[r2SCAN] (110)-oriented body-centered tetragonal Ga surface, film thickness 6.0 Å: E_vac − EF = 4.64 eV [observed: Ga (Cmce): work function = 4.2 eV]
[r²SCAN+SOC] (110)-oriented ordered Mg0.75Zn0.25Au surface in P4/mmm, no. 123, film thickness 4.6 Å (remark: doubtful: it includes the strain energy of another functional's geometry): specific surface energy = 0.89 J m⁻²
[PBEsol] S5Se5Sn4Ti, neutral missing Se atom (V_Se) (site 4 of 5) in a sheet, 30 atoms/cell (remark: doubtful: it relaxed to a cell whose proportions differ from the given one's by over 8%): ionization energy = 5.83 eV
[PET-OMat-S (machine-learned potential)] (001)-oriented NiO2Sb surface in C222_1, no. 20, film thickness 9.8 Å: specific surface energy = 0.73 J m⁻²
[HSE06] HfPd6Zn5 in Cmmm, (010) surface, 12.0 Å film (remark: doubtful: it includes the strain energy of another functional's geometry): specific surface energy = 1.39 J m⁻²
[HSE06] Cd3MgSe2Te2 in Cmm2, no. 35: computed bandgap energy = 1.73 eV
[r²SCAN+D3(BJ)-ATM] AgSe2Y in P-3m1, no. 164: atomic volume = 23.8 Å3/atom
[PBEsol] CdMg2Te4Zn in I-42m, no. 121, Sb substituting for Cd (Sb_Cd), site fraction 1/4 (remark: doubtful: the k-mesh, or the interpolation on it, may be too coarse): computed max. energy gap near EF = 0.383 eV
[AM05] (11-20)-oriented GeNi3PdSi surface in P3m1, no. 156, film thickness 5.9 Å: density of states N(E) averaged over approximately EF ± 0.2 eV = 0.679 states/eV per atom
[HSE06+D3(BJ)] I7Nb3Te in P3m1, no. 156: computed bandgap energy = 1.18 eV
[LDA] (100)-oriented GeSbTa surface in P4/nmm, no. 129, film thickness 11.1 Å: density of states N(E) averaged over approximately EF ± 0.2 eV = 0.592 states/eV per atom
[HISS] (100)-oriented BaBiIn3 surface in I4mm, no. 107, film thickness 9.8 Å (remark: doubtful: the cells may differ in a second way, such as a distortion that only some of them made, so their differences needn't come from the stated change): density of states N(E) averaged over approximately EF ± 0.2 eV = 0.274 states/eV per atom
[optB86b-vdW] Al16Ir7Ti6 in Fm-3m, no. 225, neutral missing Ti atom (V_Ti), 29 atoms/cell: density of states N(E) averaged over approximately EF ± 0.4 eV = 0.591 states/eV per atom
[r²SCAN+rVV10] AlAs4In5P2 in P3m1, no. 156, neutral missing P atom (V_P) (next to 4 In), 48-atom host supercell, chemical potentials taken from the elemental phases: E_form = 2.68 eV
[HSE06] S4Se3Zn7 in R3, no. 146, P substituting for Se (P_Se), site fraction 1/6: ΔE_sub = 2.80 eV
[HSE06] CuHfSe3Tl in Cmcm, no. 63, neutral missing Tl atom (V_Tl), 36-atom host supercell, chemical potentials taken from the elemental phases (remark: doubtful: it includes the strain energy of another functional's geometry): E_form = 1.22 eV
[r2SCAN] CdZn2STe2 in I-4m2, (100) surface, 8.4 Å film: computed bandgap energy = 1.58 eV
[HSE03] Ag2InY3 in P4/mmm, no. 123: density of states N(E) averaged over approximately EF ± 0.2 eV = 0.587 states/eV per atom
[HSE06] BaPdSi3 in I4mm, (100) surface, 4.4 Å film (remark: doubtful: it includes the strain energy of another functional's geometry): specific surface energy = 0.82 J m⁻²
[HSE06] (100)-oriented Cu5Ge surface in C2/m, no. 12, film thickness 7.6 Å (remark: doubtful: it includes the strain energy of another functional's geometry): specific surface energy = 1.32 J m⁻²
[PBEsol] Ga8InZn6 in R-3, no. 148 (remark: doubtful): density of states N(E) averaged over approximately EF ± 0.4 eV = 0.361 states/eV per atom
[PET-OMat-S (machine-learned potential)] As2SSc3 in C2/c, no. 15: G_VRH = 55.68 GPa, Hill-averaged Young's modulus = 137.7 GPa, Γ-point frequency of the computational cell's topmost phonon branch = 266.2 1/cm, νH = 0.237, vL (polycrystal) = 6.029 km s⁻¹, polycrystalline transverse sound velocity = 3.541 km s⁻¹
[PET-OMat-S (machine-learned potential)] HgMg2SeSTe in Cm: G_VRH = 15.46 GPa, Hill-averaged Young's modulus = 41.28 GPa, Γ-point frequency of the computational cell's topmost phonon branch = 303.7 1/cm, energy of mixing ΔE_mix (reference states: HgMg2Se2Te and HgMg2S2Te, both in space group P3m1) = -1.431 meV atom⁻¹, νH = 0.335, vL (polycrystal) = 3.647 km s⁻¹
[HSE06] Hf3Ru2Ir in P4/mmm, neutral Ru-on-Ir antisite, 24-atom cell: density of states N(E) averaged over approximately EF ± 0.4 eV = 0.344 states/eV per atom
[PBEsol] (10-10)-oriented CSnY2 surface in P6_3/mmc, no. 194, film thickness 15.5 Å: density of states N(E) averaged over approximately EF ± 0.2 eV = 0.467 states/eV per atom
[PBEsol] (10-11)-oriented Ag5Al2 surface in R-3m, no. 166, film thickness 7.5 Å: specific surface energy = 1.12 J m⁻²
[PBEsol] FeMn3Ni6Pt2 in Pmm2, no. 25: lattice constant a = 3.568 Å, lattice constant b = 5.127 Å, cell parameter along the c axis = 7.755 Å
[r²SCAN+SOC] HfNb2P in Cmcm, Ti substituting for Hf, 1 in 6: ΔE_sub = 0.39 eV
[r²SCAN+SOC] CSiZr3 in Cmcm, no. 63, As substituting for Si (As_Si), 16.7% As doping: density of states N(E) averaged over approximately EF ± 0.4 eV = 0.539 states/eV per atom
[WC] cubic spinel Ga2O4Zn, Ir substituting for Zn (Ir_Zn), site fraction 1/4: total magnetization of the cell = 3 μB, maximum site-projected spin moment = 2.004 μB
[HSE06] C2CrMo3N2 in P3m1, no. 156, neutral N on the C site (N_C) (next to 6 Mo), 32 atoms/cell: density of states N(E) averaged over approximately EF ± 0.4 eV = 0.303 states/eV per atom
[r2SCAN] (101)-oriented ordered Ba2.5Ca0.5Mg2 surface in P4/mmm, no. 123, film thickness 8.4 Å: specific surface energy = 0.49 J m⁻²